Within vdW-DF-C09, HgZn2O3 (space group R3) (+2.4% biaxial strain in the (0001) plane) is found to have a volume of 13.8 Å³ per atom.
Within LDA, PbZrCSe (space group R3m) is found to have a volume of 22.0 Å³ per atom.
Within GGA-PBEsol, orthorhombic Ca1 Mn1 O6 Sr1 Zr1 (space group #47) is found to have a volume of 12.2 Å³ per atom.
Within GFN1-xTB (tight binding), monoclinic Co<sub>3</sub>NiSi<sub>8</sub> (space group C2/m, #12) (+1% uniaxial strain along [100]) is found to have a volume of 13.9 Å³ per atom.
Within vdW-DF-cx, tetragonal InAlO<sub>2</sub> (space group P4/mmm, #123) is found to have a volume of 14.2 Å³ per atom.
Within PET-OMat-S+D3(BJ) (machine-learned potential), trigonal V<sub>2</sub>Sn<sub>2</sub>S<sub>7</sub>Se (space group P3m1, #156) (+2% uniaxial strain along [11-20]) is found to have a volume of 20.3 Å³ per atom.
Within GGA-PBE, monoclinic In<sub>8</sub>Sb<sub>5</sub>As<sub>3</sub> (space group Pm, #6) is found to have a volume of 33.8 Å³ per atom.
Within PBE+D3(BJ), trigonal SnPtS<sub>2</sub>Se<sub>2</sub> (space group P3m1, #156) (+1.2% uniaxial strain along [1-100]) is found to have a volume of 22.0 Å³ per atom.
rhombohedral In<sub>4</sub>AlSb<sub>5</sub> (space group R3m, #160) was studied in vdW-DF, where its volume equals 37.5 Å³ per atom.
hexagonal Zr<sub>6</sub>FeTe<sub>2</sub> (space group P-62m, #189) was studied in GGA-PBEsol, where its volume equals 20.4 Å³ per atom.
cubic KNaZn<sub>2</sub>F<sub>6</sub> (space group Fm-3m, #225) (+3% uniaxial strain along [001]) was studied in SevenNet-l3i5 (machine-learned potential), where its volume equals 13.9 Å³ per atom.
Within PET-OMat-S (machine-learned potential), orthorhombic NbTaSi<sub>2</sub> (space group Pmmm, #47) is found to have a volume of 15.9 Å³ per atom.
In experiments on Ge (Fd-3m), the volume is 22.64 Å³/atom (298 K, diffraction). diamond-cubic Ge (space group Fd-3m) was studied in GGA-PBE, where its volume equals 24.0 Å³ per atom.
Within GGA-PBEsol, hexagonal ZrTa<sub>8</sub>AlC<sub>6</sub> (space group P-6m2, #187) is found to have a volume of 13.0 Å³ per atom.
Within GFN1-xTB (tight binding), trigonal In<sub>3</sub>AlPAs<sub>3</sub> (space group P3m1, #156) is found to have a volume of 25.6 Å³ per atom.
Within PET-MAD-S 1.6 (machine-learned potential), VSiC2 (space group P3m1) is found to have a volume of 10.9 Å³ per atom.
cubic BaBrI (space group F-43m, #216) (at 4 GPa) was studied in GGA-PBEsol, where its volume equals 36.7 Å³ per atom.
cubic Cd<sub>4</sub>S<sub>3</sub>Se (space group P-43m, #215) was studied in PET-OMAD-S (machine-learned potential), where its volume equals 25.5 Å³ per atom.
Pb2SnTiO6 (space group P4mm) (started as Cm) was studied in LDA, where its volume equals 12.7 Å³ per atom.
As measured, FeO (Fm-3m) has a volume of 10.12 Å³/atom (298 K, diffraction). B1 iron(II) oxide was studied in GGA-PBEsol, where its volume equals 9.6 Å³ per atom.
Experiment gives SnO2 (P42/mnm) a volume of 11.92 Å³/atom (diffraction). Within SevenNet-0+D3(BJ) (machine-learned potential), SnO2 (space group R32) is found to have a volume of 26.2 Å³ per atom.
In the lab, SiO2 (P3221) shows a volume of 13.03 Å³/atom (diffraction). Within CHGNet 0.3.0 (machine-learned potential), SiO2 (space group Pccn) is found to have a volume of 14.0 Å³ per atom.
Experimentally, unstrained LiNbO3 (R3c) has a volume of 10.61 Å³/atom (293 K, diffraction). orthorhombic LiNbO<sub>3</sub> (lithium niobate) (space group Pna2<sub>1</sub>, #33) (+2.4% biaxial strain in the (001) plane) was studied in MACE-MPA-0+D3(BJ) (machine-learned potential), where its volume equals 11.2 Å³ per atom.
Within rev-vdW-DF2, trigonal MoSnTe<sub>4</sub> (space group P3m1, #156) is found to have a volume of 28.3 Å³ per atom.
Within MACE-MPA-0 (machine-learned potential), rhombohedral Mg<sub>5</sub>S<sub>3</sub>Se<sub>2</sub> (space group R3m, #160) is found to have a volume of 24.9 Å³ per atom.
Within WC, trigonal Li<sub>2</sub>AgHF<sub>2</sub> (space group P-3m1, #164) is found to have a volume of 10.2 Å³ per atom.
Within LDA, orthorhombic CoNiSi<sub>2</sub> (space group Pmn2<sub>1</sub>, #31) (+2% biaxial strain in the (001) plane) is found to have a volume of 11.6 Å³ per atom.
Within PET-OMAD-S (machine-learned potential), rhombohedral In<sub>2</sub>NAs (space group R3m, #160) is found to have a volume of 21.3 Å³ per atom.
Within MACE-MPA-0 (machine-learned potential), cubic Mn<sub>3</sub>Ge (space group Pm-3m, #221) is found to have a volume of 12.3 Å³ per atom.
As measured, TiO2 (I41/amd) has a volume of 11.35 Å³/atom (298 K, diffraction). Within Buckingham (force field), titanium dioxide (anatase) is found to have a volume of 11.3 Å³ per atom.
Within MACE-MPA-0 (machine-learned potential), orthorhombic InCuO (space group Aem2, #39) (-0.5% uniaxial strain along [100]) is found to have a volume of 17.4 Å³ per atom.
rhombohedral AuAg<sub>3</sub>In (space group R3m, #160) (+1.5% biaxial strain in the (0001) plane) was studied in GGA-PBEsol, where its volume equals 18.2 Å³ per atom.